First-principles data

[PBE0] InTe (space group P-6m2): computed smallest direct gap = 1.411 eV; vs experiment: InTe (tetragonal TlSe-type, I4/mcm): band gap 0.4 eV (77 K, scanning tunnelling spectroscopy)
[GW (G₀W₀@PBE)] ordered RuGe0.25Si0.75 (space group R3, #146), -1.5% uniaxial strain parallel to [0001] (remark: doubtful: the step to a band edge, which was taken from another method's bands, may not hold here): computed smallest direct gap = 0.376 eV
[DFT (PBEsol)] Sn2Si5Ge7 (space group Imm2), Imm2 order with 48% unlike pairs: computed smallest direct gap = 0.245 eV
[DFT-LDA] MgZn5O6 (magnesium zinc oxide) (space group P31m, #157): computed smallest direct gap = 1.058 eV
[DFT-LDA] ordered Al0.25In0.75As (space group P-43m, #215): computed smallest direct gap = 0.205 eV
[PBE+D3] ZnLa2O4 (space group I4/mmm): computed smallest direct gap = 2.666 eV
[GW (G₀W₀@LDA)] HfSnO4 (hafnium tin oxide) (space group P-4m2, #115): computed smallest direct gap = 3.594 eV
[PBE0@PBE] stishovite (silica) (space group P42/mnm, #136), 4 GPa: computed smallest direct gap = 8.654 eV; vs experiment: SiO2 (P42/mnm) at ambient pressure: optical gap 8.75 eV (single crystal, 290 K, optical absorption threshold)
[PBE0] ordered Sc0.25Al0.75N (space group Pm-3m, #221), 4 GPa: computed smallest direct gap = 4.139 eV
[HSE06@PBE] ordered AlAs0.5Sb0.5 (space group R3m, #160), +3% shear, axes [1-100] and [0001]: computed smallest direct gap = 1.176 eV
[DFT (PBEsol)] tungsten trioxide (space group Pm-3m, #221), (110) in-plane biaxial strain of +1.5%, no out-of-plane cell relaxation: computed smallest direct gap = 1.493 eV; vs experiment: unstrained WO3 (P21/c): smallest direct gap 3.5 eV (direct optical gap, photoelectrochemical)
[HSE06@PBE] GeAs2CSe5 (space group P3m1, #156) (remark: doubtful: the step to a band edge, which was taken from another method's bands, may not hold here): computed smallest direct gap = 0.356 eV
[TPSS] ordered RbCl0.6Br0.4 (space group Immm, #71), +1% (001) biaxial strain: computed smallest direct gap = 5.031 eV
[HSE06 hybrid DFT] TiMg2GeO6 (space group R3, #146): computed smallest direct gap = 4.891 eV
[PBEsol+SOC] ZrSSe, 2D form: computed smallest direct gap = 1.098 eV
[GW (G₀W₀@PBE)] TiHfSrBaO6 (space group F-43m, #216): computed smallest direct gap = 4.039 eV